DFT results

| crystal | space group | case | theory | remark | result | experimental value |
|---|---|---|---|---|---|---|
| KHfS2 | R-3m | - | LDA | - | E_form -1.79 eV atom⁻¹ | - |
| Ag2 O4 Si1 Zn1 | Pc | +0.8% isotropic strain within the (001) plane | r2SCAN | - | first-shell Si bond distance (max.) 1.645 Å; ε_zz (z normal to the (001) plane) -0.976 % | - |
| Bi2 O1 S1 Sr5 | P4/mmm | - | HSE06 | - | E_form -1.69 eV atom⁻¹ | - |
| Hf1 N2 Si1 Zr4 | P-6m2 | +2.4% isotropic strain within the (0001) plane | HSE12s | - | calculated band-gap energy 0.00 eV | - |
| C₁₆H₈N₂ | P-1 | - | rVV10 | - | volume 10.1 Å³ per atom | volume = 10.38 Å³/atom (103 K, diffraction) |
| Co3 Cr1 S4 | P-43m | +1% isotropic strain within the (001) plane | optB88-vdW | - | E(ε) − E(0) 1.460 meV atom⁻¹; direction-averaged in-plane stress σ_ip (positive for tension) 1.380 GPa | - |
| Ge2 N8 Si3 Zr1 | Pm | - | MACE-MPA-0 (machine-learned potential) | - | E_form -0.75 eV atom⁻¹ | - |
| K2 O6 Po1 Zr1 | Fm-3m | - | AM05 | - | isotropic aggregate V_P 6.569 km s⁻¹; polycrystalline transverse sound velocity 4.089 km s⁻¹; elastic-constant Debye temperature T_D 552.3 K | - |
| Hg3 Pb3 Se1 Te5 | Cm | - | MACE-MPA-0 (machine-learned potential) | - | Voigt–Reuss–Hill shear modulus 6.02 GPa; E_Hill 16.62 GPa; Poisson's ratio ν_H in the Hill approximation 0.381; isotropic aggregate V_P 2.096 km s⁻¹; polycrystalline transverse sound velocity 0.918 km s⁻¹; elastic-constant Debye temperature T_D 92.12 K | - |
| Br2 Cl2 H2 Li1 Rb1 | C2 | uniaxial strain ε = +2.4% along [010] | HSE06 | - | lattice parameter along the a axis 10.50 Å; b-axis length 8.491 Å; lattice parameter c 5.873 Å; density 2.471 g/cm3; nearest-neighbor distance averaged over all atoms 1.931 Å; d_min(Li–first shell) 2.487 Å | - |
| Ag2 Ge1 Hg1 S1 Se3 | Cm | - | PET-OMAD-S+D3(BJ) (machine-learned potential) | - | E_form -0.14 eV atom⁻¹ | - |
| TlAlPAs | I41md | - | PBEsol | - | E_form 0.01 eV atom⁻¹ | - |
| Cu1 N2 Sb1 | I-42d | - | PBEsol+D3 | - | K_0 138 GPa | - |
| Na1 O8 S2 Sc1 | C2/m | - | PBEsol+U | doubtful | hole effective mass (harmonic mean over directions) 3.140 m_0 | - |
| H1 In1 O3 Se1 | P-1 | - | r2SCAN | - | photon energy at which the absorption coefficient reaches 10 μm⁻¹ 3.920 eV; optical reflectivity at a wavelength of 589 nm 12.77 %; 589 nm refractive index 2.112; imaginary part of the refractive index at 589 nm 0.000; 193 nm refractive index 2.278; imaginary part of the refractive index at 193 nm 1.016 | - |
| Ag3 Al1 Pd4 | I4/mmm | - | r²SCAN+SOC | - | volume 15.6 Å³ per atom | - |
| Cu3 Se2 | R32 | at the lattice parameters of Pd₃Se₂ | SevenNet-l3i5 (machine-learned potential) | - | Voigt–Reuss–Hill shear modulus 13.11 GPa; E_Hill 34.28 GPa; C11 53.87 GPa; C12 18.60 GPa; C13 21.69 GPa; C33 38.17 GPa | - |
| Fe4 Ir1 Ti1 | F-43m | - | PBEsol+DMFT | - | largest long-lived d-shell local moment in the paramagnetic state 1.130 Bohr magnetons; largest instantaneous d-shell magnetic moment 2.054 Bohr magnetons; ratio of the quasiparticle effective mass to the band mass 2.568 | - |
| YOI | R-3m | -1.2% biaxial strain in the (0001) plane | LDA | - | electron band mass 1.27 m_0 | - |
| O8 Si3 Zr1 | Cmmm | - | G0W0+BSE | - | RI at 589 nm (incl. excitons) 1.926 | - |
| Co1 Ni5 Si3 | I-4m2 | - | PBEsol | without LO-TO splitting | top zone-centre optical mode 421 1/cm | - |
| Ge1 Sb1 Te3 | R-3 | - | HSE06+D3(BJ) | - | calculated band-gap energy 0.35 eV | - |
| ScZr3Cu4 | I4/mmm | I4/mmm order with 42% unlike pairs | r2SCAN | - | E_form -0.13 eV atom⁻¹ | - |
| FeGaIn | Pmmm | spins ferromagnetic | r2SCAN | - | net spin moment 0.62 μB/atom | - |
| NbSn | P213 | - | r²SCAN+rVV10 | - | density of states N(E) averaged over approximately E_F ± 0.2 eV 0.427 states/eV per atom | - |
| Al4 Ir1 Rh3 | P4/mmm | pressurized to 10 GPa | LAK | - | density of states N(E) averaged over approximately E_F ± 0.2 eV 0.228 states/eV per atom | - |
| Ga1 Ni1 Sc1 | P-62m | uniaxial strain ε = -1.5% along [1-100] | vdW-DF2 | - | calculated band-gap energy 0.00 eV | - |
| Br6 Cs1 Mo1 | R-3m | - | AM05 | - | maximum site-projected spin moment 0.832 Bohr magnetons | - |
| BiTlSeTe | P-6m2 | - | r2SCAN | doubtful | electron band mass 0.19 m_0 | - |
| Ag2 Bi1 Ga1 Se4 | P-1 | C2/m ordered phase | r2SCAN | - | lattice parameter along the a axis 3.958 Å; b-axis length 6.945 Å; lattice parameter c 6.955 Å; density 7.474 g/cm3; nearest-neighbor distance averaged over all atoms 2.753 Å | - |
| Al5 Co1 Nb1 Ti3 | P4mm | uniaxial strain ε = -2% along [001] | PET-OMAD-S (machine-learned potential) | - | volume 14.9 Å³ per atom | - |
| Ga1 Mn1 Os6 | P-6m2 | - | MACE-MPA-0 (machine-learned potential) | - | C44 110.9 GPa; Poisson's ratio ν_H in the Hill approximation 0.316; isotropic aggregate V_P 5.104 km s⁻¹; polycrystalline transverse sound velocity 2.650 km s⁻¹; elastic-constant Debye temperature T_D 367.4 K | - |